Simulation summary

HSEsol predicts that Au2SbTe (space group Cm) has a mean density of states in a window of roughly ±0.4 eV centred on EF of 0.352 states/eV per atom.
In experiments on BaPbO3 (C2/m), the volume is 15.47 Å³/atom (diffraction). WC gives cubic perovskite barium metaplumbate an average volume per atom of 16.1 Å3/atom.
r²SCAN predicts that InGa2PSb2 (space group P3m1) (at 4 GPa) has a volume strain εV of -6.218 %.
EAM (force field) predicts that Ta5Mo (space group #65) has an arithmetic mean of the Voigt and Reuss shear moduli of 73.37 GPa, an isotropic Young's modulus in the Voigt–Reuss–Hill (VRH) scheme of 196.1 GPa, a maximum phonon frequency at Γ (simulation cell) of 194.5 cm-1, a ν_VRH of 0.337, a polycrystalline longitudinal elastic wave velocity vl of 4.345 km/s and a transverse elastic wave velocity in the polycrystal of 2.157 km/s.
PET-OMat-S (machine-learned potential) predicts that Ba2Ir2RhAuB4 (space group #21) (remark: without LO-TO splitting) has a maximum zone-center phonon frequency (no LO-TO splitting) of 638 cm-1.
r²SCAN predicts that Li4TiSnN4 (space group #12) has a mh* (harmonic average over directions) of 0.592 m_e and a maximum phonon frequency at Γ (simulation cell) of 644.7 cm-1.
Experiment gives TaAl3 (I4/mmm) a formation enthalpy of -26.1 kcal/mol (298 K). DFT-LDA predicts that D022 tantalum trialuminide has an enthalpy of formation of -0.33 eV per atom.
HSE predicts that TiCoPtGa (space group #119) (under 4 GPa pressure) has an average volume per atom of 13.2 Å3/atom.
MACE-MPA-0 (machine-learned potential) gives CaRh2C2 (space group #70) a frequency of the lowest Γ-point optical mode (negative values denote imaginary frequencies) of 80.27 cm-1.
r²SCAN+SOC gives Cd3Hg2ZnS6 (space group P3m1) a calculated energy gap of 0.67 eV.
DFT-LDA predicts that Zn3S2Te (space group #44) (remark: doubtful) has a mh* (harmonic average over directions) of 0.266 m_e.
GGA-PBEsol predicts that Cd7S5SeTe (space group R3m) has an average volume per atom of 21.0 Å3/atom.
r²SCAN gives Ba2InO3Br (space group P4/nmm) (+2% biaxial strain in the (001) plane, other dimensions held) an average nearest-neighbor distance of 2.452 Å, a d_min(In–first shell) of 2.080 Å and a longest center-to-vertex distance in the In coordination polyhedron of 2.198 Å.
GGA-PBEsol predicts that TiAuZnIn (space group #216) has a mean density of states in a window of roughly ±0.2 eV centred on EF of 0.883 states/eV per atom, an average Fermi velocity of 2.150 10⁵ m/s, an arithmetic mean of the Voigt and Reuss shear moduli of 19.94 GPa, an isotropic Young's modulus in the Voigt–Reuss–Hill (VRH) scheme of 56.73 GPa, an elastic modulus C11 of 127.4 GPa and an elastic modulus C12 of 119.0 GPa.
r²SCAN gives YPdAs (space group #187) a calculated energy gap of 0.00 eV.
r²SCAN predicts that BaIr2As2 (space group #139) has an average volume per atom of 21.5 Å3/atom.
GGA-PBEsol predicts that Co2SbAsSe2 (space group #4) (constrained to the Co2SbAsS2 lattice) has a frequency of the lowest Γ-point optical mode (negative values denote imaginary frequencies) of 115.1 cm-1.
r²SCAN+rVV10 predicts that Ti2V3S4Se6 (space group #156) has a mean density of states in a window of roughly ±0.4 eV centred on EF of 0.462 states/eV per atom, a spin polarization near the Fermi level of 63.77 %, an arithmetic mean of the Voigt and Reuss shear moduli of 20.45 GPa, an isotropic Young's modulus in the Voigt–Reuss–Hill (VRH) scheme of 52.19 GPa, an elastic modulus C11 of 104.9 GPa and an elastic modulus C12 of 51.32 GPa.
HSE gives KSrZr2O6 (space group #123) an average volume per atom of 14.3 Å3/atom.
GFN1-xTB (tight binding) predicts that InGa2Al3P6 (space group #115) (remark: without LO-TO splitting) has a maximum zone-center phonon frequency (no LO-TO splitting) of 403 cm-1.
rVV10 predicts that Sr2GeI6 (space group #166) has a mh* (harmonic average over directions) of 1.726 m_e, an arithmetic mean of the Voigt and Reuss shear moduli of 7.64 GPa, an isotropic Young's modulus in the Voigt–Reuss–Hill (VRH) scheme of 19.73 GPa, an elastic modulus C11 of 29.54 GPa and an elastic modulus C12 of 9.81 GPa.
MACE-MPA-0 (machine-learned potential) predicts that Ti2VMoN2 (space group #44) (remark: without LO-TO splitting) has a maximum zone-center phonon frequency (no LO-TO splitting) of 573 cm-1.
GGA-PBEsol predicts that LaAgSeS (space group #156) has an incompressibility of 60 GPa.
DFT-LDA gives AgYScAl (space group #216) (remark: without LO-TO splitting) a maximum zone-center phonon frequency (no LO-TO splitting) of 254 cm-1.
GGA-PBEsol gives CuBOSe (space group #9) (under 6 GPa pressure) an average volume per atom of 11.8 Å3/atom.
r²SCAN gives LaRu2Al2 (space group #139) a c-axis resistivity–mean free path product of 9.948 10⁻¹⁶ Ω m².
HSEsol gives Sc3RuAg2 (space group #123) (+2% strain along the [001] axis, no transverse cell relaxation) a calculated energy gap of 0.00 eV.
HSE predicts that rhenium triboride (space group #166) has an average volume per atom of 9.0 Å3/atom.
r²SCAN gives Cd2In2O5 (space group R3m) an a of 3.543 Å, a cell parameter along the c axis of 36.47 Å, a density of 6.718 g/cm^3 and an average nearest-neighbor distance of 2.157 Å.
HSE predicts that KGaPo2 (space group #140) has a calculated energy gap of 0.97 eV.
PET-OMat-S+D3(BJ) (machine-learned potential) gives NaBeP (space group #129) an elastic modulus C44 of 37.31 GPa, a ν_VRH of 0.211, a polycrystalline longitudinal elastic wave velocity vl of 6.961 km/s, a transverse elastic wave velocity in the polycrystal of 4.212 km/s and a θD from elastic constants of 562.7 K.
HISS+SOC gives K2YBiS4 (space group #10) a calculated energy gap of 2.50 eV.